Calculated properties

Within EAM (force field), Co3Cu6TiZr2 [Cmmm, #65] (remark: doubtful: it relaxed to a cell whose proportions differ from the given one's by over 8%) is found to have a shear modulus (Hill average) of 23.84 GPa, a Young's modulus (Hill average) of 67.23 GPa, a highest zone-centre vibration of the computed cell of 311.5 cm⁻¹, an energy relative to the Fmmm order of -0.587 meV/atom, a Poisson's ratio (Hill average) of 0.410 and a longitudinal speed of sound in a polycrystal of 4.370 km/s.
Within SevenNet-0 (machine-learned potential), Pt3V [P63/mmc, #194] is found to have a shear modulus (Hill average) of 56.68 GPa, a Young's modulus (Hill average) of 158.6 GPa, an energy relative to the Pm-3m structure of -41.46 meV/atom, a Poisson's ratio (Hill average) of 0.399, a longitudinal speed of sound in a polycrystal of 4.374 km/s and a transverse speed of sound in a polycrystal of 1.794 km/s.
Within PET-OMAD-S (machine-learned potential), InPt2Zr [Pm-3m, #221] is found to have a shear modulus (Hill average) of 30.89 GPa, a Young's modulus (Hill average) of 85.99 GPa, a highest zone-centre vibration of the computed cell of 237.4 cm⁻¹, an energy relative to the Fm-3m order of 35.81 meV/atom, a Poisson's ratio (Hill average) of 0.392 and a longitudinal speed of sound in a polycrystal of 3.570 km/s.
Within SevenNet-l3i5 (machine-learned potential), Cd5Hg2Se7 [R3m, #160] is found to have a shear modulus (Hill average) of 13.30 GPa, a Young's modulus (Hill average) of 36.28 GPa, an elastic constant C11 of 66.07 GPa, an elastic constant C12 of 35.58 GPa, an elastic constant C13 of 31.46 GPa and an elastic constant C33 of 69.43 GPa.
Eu2MnH6 [P-3m1] was studied in MACE-MPA-0 (machine-learned potential), where its shear modulus (Hill average) equals 36.62 GPa, its Young's modulus (Hill average) equals 86.02 GPa, its elastic constant C11 equals 119.5 GPa, its elastic constant C12 equals 16.54 GPa, its elastic constant C13 equals 17.77 GPa and its elastic constant C33 equals 66.51 GPa.
FeLa2Rh4Sb3 [P-4m2, #115] was studied in PET-OMat-S (machine-learned potential), where its shear modulus (Hill average) equals 38.35 GPa, its Young's modulus (Hill average) equals 103.9 GPa, its elastic constant C11 equals 165.2 GPa, its elastic constant C12 equals 76.52 GPa, its elastic constant C13 equals 104.7 GPa and its elastic constant C33 equals 174.9 GPa.
Within Stillinger-Weber (force field), Hg3Te7Zn4 [R3m, #160] (R3m atomic arrangement with 43% mixed pairs) is found to have a shear modulus (Hill average) of 17.57 GPa, a Young's modulus (Hill average) of 47.05 GPa, an elastic constant C11 of 79.09 GPa, an elastic constant C12 of 38.46 GPa, an elastic constant C13 of 33.22 GPa and an elastic constant C33 of 70.84 GPa.
Within MACE-MPA-0 (machine-learned potential), TiOF2 [P4/mmm] is found to have a shear modulus (Hill average) of 75.56 GPa, a Young's modulus (Hill average) of 190.5 GPa, an elastic constant C11 of 274.2 GPa, an elastic constant C12 of 51.46 GPa, an elastic constant C13 of 19.06 GPa and an elastic constant C33 of 494.9 GPa.
MgNa2S4Sn [P-42m, #111] was studied in PET-OMAD-S (machine-learned potential), where its shear modulus (Hill average) equals 7.89 GPa, its Young's modulus (Hill average) equals 22.05 GPa, its elastic constant C11 equals 40.98 GPa, its elastic constant C12 equals 35.14 GPa, its elastic constant C13 equals 28.12 GPa and its elastic constant C33 equals 60.77 GPa.
Within PET-OMat-S (machine-learned potential), Ag2Ca3In [P4/mmm, #123] is found to have a shear modulus (Hill average) of 18.13 GPa, a Young's modulus (Hill average) of 46.47 GPa, an elastic constant C11 of 52.20 GPa, an elastic constant C12 of 22.46 GPa, an elastic constant C13 of 28.95 GPa and an elastic constant C33 of 54.90 GPa.
Within HSE06 hybrid DFT, Ag2AlHgSc4 [R-3m, #166] (remark: doubtful: differences from other cells or methods may come from unequal k-meshes, smearings or other settings) is found to have a shear modulus (Hill average) of 35.81 GPa, a Young's modulus (Hill average) of 94.15 GPa, an elastic constant C11 of 151.7 GPa, an elastic constant C12 of 59.26 GPa, an elastic constant C13 of 43.29 GPa and an elastic constant C33 of 167.0 GPa.
Pb2TiSnO6 [Fm-3m] was studied in SevenNet-0 (machine-learned potential), where its shear modulus (Hill average) equals 65.77 GPa, its Young's modulus (Hill average) equals 174.1 GPa, its elastic constant C11 equals 275.6 GPa, its elastic constant C12 equals 109.1 GPa, its elastic constant C44 equals 56.15 GPa and its Poisson's ratio (Hill average) equals 0.324.
CaCoNiSi2 [I-4m2, #119] was studied in r2SCAN meta-GGA, where its shear modulus (Hill average) equals 68.67 GPa, its Young's modulus (Hill average) equals 172.0 GPa, its elastic constant C11 equals 207.1 GPa, its elastic constant C12 equals 53.10 GPa, its elastic constant C13 equals 84.62 GPa and its elastic constant C33 equals 181.4 GPa.
Within PET-MAD-S 1.6 (machine-learned potential), Nb [Im-3m] is found to have a shear modulus (Hill average) of 7.86 GPa, a Young's modulus (Hill average) of 23.02 GPa, an elastic constant C11 of 142.6 GPa, an elastic constant C12 of 88.74 GPa, an elastic constant C44 of 2.27 GPa and a Poisson's ratio (Hill average) of 0.464. When it is measured, the shear modulus is 37.1 GPa (polycrystal, ultrasonic interferometry), the Young's modulus is 103 GPa, the C11 is 240.2 GPa (single crystal), the C12 is 134.7 GPa (bcc, single crystal), the C44 is 28 GPa (bcc, single crystal, ultrasonic) and the Poisson's ratio is 0.397 (bcc, 298 K).
CCaRu [P4/nmm, #129] was studied in PET-OMat-S (machine-learned potential), where its shear modulus (Hill average) equals 30.66 GPa, its Young's modulus (Hill average) equals 77.48 GPa, its elastic constant C11 equals 159.2 GPa, its elastic constant C12 equals 51.35 GPa, its elastic constant C13 equals 23.18 GPa and its elastic constant C33 equals 54.97 GPa.
Cs2F5Ni [P4/mmm, #123] was studied in r2SCAN meta-GGA, where its shear modulus (Hill average) equals 15.23 GPa, its Young's modulus (Hill average) equals 38.31 GPa, its largest spin moment on one atom equals 0.837 μB, its Poisson's ratio (Hill average) equals 0.258, its longitudinal speed of sound in a polycrystal equals 3.342 km/s and its transverse speed of sound in a polycrystal equals 1.909 km/s.
Ce2Cl5S2 [Cmmm, #65] was studied in SevenNet-0 (machine-learned potential), where its shear modulus (Hill average) equals 9.81 GPa, its Young's modulus (Hill average) equals 25.83 GPa, its Poisson's ratio (Hill average) equals 0.316, its longitudinal speed of sound in a polycrystal equals 3.618 km/s, its transverse speed of sound in a polycrystal equals 1.877 km/s and its elastic Debye temperature equals 192.0 K.
HfVSi4C6 [Cm] was studied in MACE-MPA-0 (machine-learned potential), where its shear modulus (Hill average) equals 67.78 GPa, its Young's modulus (Hill average) equals 180.2 GPa, its Poisson's ratio (Hill average) equals 0.329, its longitudinal speed of sound in a polycrystal equals 7.333 km/s, its transverse speed of sound in a polycrystal equals 3.701 km/s and its elastic Debye temperature equals 546.2 K.
AsIn4NP2 [P3m1, #156] was studied in GFN1-xTB (tight binding), where its shear modulus (Hill average) equals 14.83 GPa, its Young's modulus (Hill average) equals 41.11 GPa, its elastic constant C11 equals 88.39 GPa, its elastic constant C12 equals 46.76 GPa, its elastic constant C13 equals 40.88 GPa and its elastic constant C33 equals 109.0 GPa.
Rb2HgSnSe4 [I-42m] (on the lattice of K2HgSnSe4) was studied in SevenNet-l3i5 (machine-learned potential), where its shear modulus (Hill average) equals 8.65 GPa, its Young's modulus (Hill average) equals 22.95 GPa, its elastic constant C11 equals 33.76 GPa, its elastic constant C12 equals 15.94 GPa, its elastic constant C13 equals 11.96 GPa and its elastic constant C33 equals 54.73 GPa.
Within MACE-MPA-0 (machine-learned potential), AlIn2N4Sc [I4/mmm, #139] is found to have a shear modulus (Hill average) of 109.9 GPa, a Young's modulus (Hill average) of 278.4 GPa, an elastic constant C11 of 300.6 GPa, an elastic constant C12 of 141.9 GPa, an elastic constant C13 of 148.2 GPa and an elastic constant C33 of 313.9 GPa.
Br2Cl4CsRbRu [I-4m2, #119] was studied in PET-OMat-S (machine-learned potential), where its shear modulus (Hill average) equals 5.08 GPa, its Young's modulus (Hill average) equals 12.94 GPa, its elastic constant C11 equals 16.92 GPa, its elastic constant C12 equals 5.95 GPa, its elastic constant C13 equals 6.80 GPa and its elastic constant C33 equals 13.03 GPa.
NbTi2Si2C5 [P3m1] was studied in MACE-MPA-0 (machine-learned potential), where its shear modulus (Hill average) equals 56.07 GPa, its Young's modulus (Hill average) equals 149.6 GPa, its elastic constant C11 equals 257.9 GPa, its elastic constant C12 equals 127.4 GPa, its elastic constant C13 equals 97.94 GPa and its elastic constant C33 equals 206.9 GPa.
Au5LaS4 [P-1] was studied in PET-MAD-S 1.6 (machine-learned potential), where its shear modulus (Hill average) equals 10.57 GPa, its Young's modulus (Hill average) equals 28.32 GPa, its Poisson's ratio (Hill average) equals 0.339, its longitudinal speed of sound in a polycrystal equals 2.226 km/s, its transverse speed of sound in a polycrystal equals 1.098 km/s and its elastic Debye temperature equals 127.8 K.
Within PET-OMat-S (machine-learned potential), HfO4Zr [Cmmm, #65] is found to have a shear modulus (Hill average) of 89.84 GPa, a Young's modulus (Hill average) of 234.9 GPa, a Poisson's ratio (Hill average) of 0.307, a longitudinal speed of sound in a polycrystal of 6.715 km/s, a transverse speed of sound in a polycrystal of 3.541 km/s and an elastic Debye temperature of 502.7 K.
Within MACE-MPA-0 (machine-learned potential), NiY2Zn [P21/m, #11] is found to have a shear modulus (Hill average) of 19.40 GPa, a Young's modulus (Hill average) of 52.72 GPa, a Poisson's ratio (Hill average) of 0.359, a longitudinal speed of sound in a polycrystal of 3.908 km/s, a transverse speed of sound in a polycrystal of 1.834 km/s and an elastic Debye temperature of 220.2 K.
AlCo3Zn2 [I4/mmm, #139] was studied in PET-OMat-S (machine-learned potential), where its shear modulus (Hill average) equals 82.89 GPa, its Young's modulus (Hill average) equals 212.4 GPa, its elastic constant C11 equals 302.8 GPa, its elastic constant C12 equals 50.51 GPa, its elastic constant C13 equals 132.1 GPa and its elastic constant C33 equals 221.0 GPa.
CFe2Ge2LuY [Cm, #8] was studied in PET-OMat-S (machine-learned potential), where its shear modulus (Hill average) equals 65.14 GPa, its Young's modulus (Hill average) equals 164.8 GPa, its Poisson's ratio (Hill average) equals 0.265, its longitudinal speed of sound in a polycrystal equals 5.047 km/s, its transverse speed of sound in a polycrystal equals 2.853 km/s and its elastic Debye temperature equals 376.5 K.
Within PET-OMat-S (machine-learned potential), FO2Pd [C2221, #20] is found to have a shear modulus (Hill average) of 21.89 GPa, a Young's modulus (Hill average) of 55.63 GPa, a Poisson's ratio (Hill average) of 0.271, a longitudinal speed of sound in a polycrystal of 3.623 km/s, a transverse speed of sound in a polycrystal of 2.031 km/s and an elastic Debye temperature of 291.4 K.
Within r2SCAN meta-GGA, Ga2In2PSb3 [P-4m2, #115] is found to have a shear modulus (Hill average) of 30.12 GPa, a Young's modulus (Hill average) of 75.98 GPa, an elastic constant C11 of 98.76 GPa, an elastic constant C12 of 21.43 GPa, an elastic constant C13 of 38.93 GPa and an elastic constant C33 of 81.27 GPa.
AuCoPd2Sn2 [P3m1, #156] was studied in PET-OMat-S (machine-learned potential), where its shear modulus (Hill average) equals 23.37 GPa, its Young's modulus (Hill average) equals 65.94 GPa, its elastic constant C11 equals 180.5 GPa, its elastic constant C12 equals 115.3 GPa, its elastic constant C13 equals 94.35 GPa and its elastic constant C33 equals 152.2 GPa.
Pd6SbTl [P4/mmm, #123] was studied in PET-OMAD-S (machine-learned potential), where its shear modulus (Hill average) equals 53.33 GPa, its Young's modulus (Hill average) equals 144.1 GPa, its elastic constant C11 equals 238.5 GPa, its elastic constant C12 equals 111.8 GPa, its elastic constant C13 equals 134.0 GPa and its elastic constant C33 equals 217.3 GPa.